CoAl15Sb12As4 (space group R3m) by r²SCAN+rVV10 -> volume 27.2 A^3/atom
Cu2HgGeSe2S2 (space group C2) by r²SCAN+rVV10 -> volume 21.2 A^3/atom
Zr2SiAsTe2 (space group P-4m2, no. 115) by r²SCAN+rVV10 -> volume 23.4 A^3/atom
Ti3Mn2O8 (space group C2/m, no. 12) by DFT (r2SCAN) -> volume 11.2 A^3/atom
ordered CuIn0.5Al0.5SeS (space group C2, no. 5) by DFT (r2SCAN) -> volume 21.3 A^3/atom
Ge3AsTe6 (space group P21/m, no. 11) by r²SCAN+rVV10 -> volume 28.9 A^3/atom
Zr5Sb3As (space group P63/mcm, no. 193) by DFT (r2SCAN) -> volume 21.3 A^3/atom
SnCs2O3 (space group Cmcm, no. 63) by DFT (r2SCAN) -> volume 21.4 A^3/atom
SnHgCu2Se2S2 (space group C2, no. 5) by DFT (r2SCAN) -> volume 22.9 A^3/atom
GeSCl2 (space group Pnna) by DFT (r2SCAN) -> volume 30.7 A^3/atom
orthorhombic ZnGeN2 by DFT-PBEsol -> volume 11.3 A^3/atom; vs observed: volume = 11.40 Å³/atom (diffraction)
AlBaNaH6 (space group F-43m, no. 216) by DFT (r2SCAN) -> volume 12.6 A^3/atom
Al3OsY10 (space group P63/mmc, no. 194) by DFT (r2SCAN) -> volume 27.6 A^3/atom
VIn3O6 (space group Ia-3, no. 206) by hybrid DFT (HSE06) -> volume 12.3 A^3/atom
Al8Fe4Sm (space group I4/mmm, no. 139) by DFT (r2SCAN) -> volume 14.8 A^3/atom
Fe6CoAl (space group R3m) by DFT (r2SCAN) -> volume 11.8 A^3/atom
V7AuCu16Cs8Se32 (space group P1, no. 1) by r²SCAN+rVV10 -> volume 25.9 A^3/atom
SnBi4Te7 (space group P-3m1, no. 164) by vdW-DF3-opt2 -> volume 34.1 A^3/atom
johannsenite (MnCaSi2O6) by r²SCAN+U+rVV10 -> volume 11.4 A^3/atom; vs observed: volume = 11.65 Å³/atom (diffraction)
NdTl9Te6 (space group I4/m, no. 87) by r²SCAN+rVV10 -> volume 32.8 A^3/atom
CdSmCsTe3 (space group Cmcm, no. 63) by HSE06+D3 -> volume 35.6 A^3/atom; vs observed: volume = 37.87 Å³/atom (293 K, diffraction)
Sn3HgSbAs (space group P21/m, no. 11) by r²SCAN+rVV10 -> volume 26.4 A^3/atom
Sn2TiO6 (space group P42/mnm, no. 136) by hybrid DFT (HSE06) -> volume 11.4 A^3/atom
Co21Fe2B6 (space group Fm-3m, no. 225) by DFT (r2SCAN) -> volume 9.7 A^3/atom